First-principles data

With SevenNet-l3i5 (machine-learned potential), we obtain for Fe3NiB4 (Imm2, #44) an incompressibility of 152 GPa. Calculations on cristobalite-type boron arsenate (I-4, #82) with GGA-PBEsol yield an incompressibility of 52 GPa. In the lab, it shows a bulk modulus of 49 GPa (powder, high-pressure X-ray diffraction). With DFT-LDA, we obtain for B2 CoAl (Pm-3m) an incompressibility of 209 GPa. Measurements on CoAl (Pm-3m) find a bulk modulus of 162 GPa. With PET-MAD-S 1.6 (machine-learned potential), we obtain for ordered Sc0.5In0.5N (P3m1, #156) an incompressibility of 133 GPa. With DFT-LDA, we obtain for PbSiC2 (R3m) an incompressibility of 147 GPa. Calculations on Ir3Si (Pm-3m, #221) with GGA-PBE yield an incompressibility of 301 GPa. Calculations on Hf3V2CN4 (R3m, #160) with PET-OMat-S (machine-learned potential) yield an incompressibility of 236 GPa. With EAM (force field), we obtain for W4Mo3 (Fmm2, #42) an incompressibility of 293 GPa. Calculations on NbN (Fm-3m) with r²SCAN yield an incompressibility of 326 GPa. In experiments on it, the bulk modulus is 319 GPa (on a polycrystal). With GGA-PBEsol, we obtain for CsTlAs2F12 (P-1, #2) an incompressibility of 17 GPa. With GGA-PBE, we obtain for Ge7C (P3m1) an incompressibility of 69 GPa. With rVV10, we obtain for lead sulfide (Pnma, #62) (with the lattice vectors of SnS) an incompressibility of 68 GPa. When unstrained PbS (galena, Fm-3m) is measured, the bulk modulus is 52.88 GPa (298 K). Calculations on MoRu3 (Pm-3m) with GGA-PBEsol yield an incompressibility of 328 GPa. Calculations on AuInO2 (R-3m) (on the lattice of AgInO2) with MACE-MPA-0 (machine-learned potential) yield an incompressibility of 106 GPa. With EAM (force field), we obtain for NiAl7 (C2/m, #12) an incompressibility of 88 GPa. Calculations on Sn2Ge2SeTe3 (Cm, #8) with PET-OMat-S (machine-learned potential) yield an incompressibility of 29 GPa. With PET-OMat-S (machine-learned potential), we obtain for MnMo (Pm-3m, #221) an incompressibility of 198 GPa. Calculations on ordered Sn0.5Ge0.5 (F-43m, #216) with GGA-PBEsol yield an incompressibility of 52 GPa. Calculations on La2YLuO6 (P2_1/c, #14) with MACE-MPA-0 (machine-learned potential) yield an incompressibility of 139 GPa. Calculations on Pd3Rh (Pm-3m, #221) with SevenNet-l3i5 (machine-learned potential) yield an incompressibility of 178 GPa. With GGA-PBE, we obtain for LiCNS (P6_3mc, #186) an incompressibility of 15 GPa. Calculations on HfMoN2 (P3m1, #156) with MACE-MPA-0 (machine-learned potential) yield an incompressibility of 273 GPa. Calculations on AgCuAl2 (P2/m, #10) with PET-OMAD-S (machine-learned potential) yield an incompressibility of 112 GPa. With PET-OMat-S (machine-learned potential), we obtain for YGa3 (Pm-3m, #221) (with the lattice vectors of YAl3) an incompressibility of 65 GPa.